Q: What does PBE give for InGaAlSb3 (P3m1) (+2% uniaxial strain along [1-100])?
A: The volume per atom is 32.4 Å^3/atom.

In experiments on TiH2 (Fm-3m), the volume is 7.25 Å³/atom (diffraction).
Q: What does rev-vdW-DF2 give for δ-titanium(II) hydride?
A: The volume per atom is 7.2 Å^3/atom.

Task: estimate the MACE-MPA-0 (machine-learned potential) result for tetragonal FeRu3Zn2Pb2 (I4mm, tetragonal).
Answer: volume per atom 16.3 Å^3/atom

Experiment gives GaP (F-43m) a volume of 20.24 Å³/atom (diffraction).
Task: estimate the r²SCAN+rVV10 result for hexagonal gallium monophosphide.
Answer: volume per atom 20.1 Å^3/atom

Task: estimate the PBEsol result for orthorhombic tungsten triselenide (Cmcm, orthorhombic).
Answer: volume per atom 29.9 Å^3/atom

Q: What does PBE give for Li2NbBiO6 (R3) (+1% uniaxial strain along [0001])?
A: The volume per atom is 12.5 Å^3/atom.

Task: estimate the PET-OMat-S (machine-learned potential) result for orthorhombic MnFeCo2 (Imm2, orthorhombic) (-2.4% (001) biaxial strain).
Answer: volume per atom 11.2 Å^3/atom

Measurements on CdS (F-43m) find a volume of 24.81 Å³/atom (diffraction).
Q: What does PET-OMat-S (machine-learned potential) give for CdS (R3m)?
A: The volume per atom is 26.2 Å^3/atom.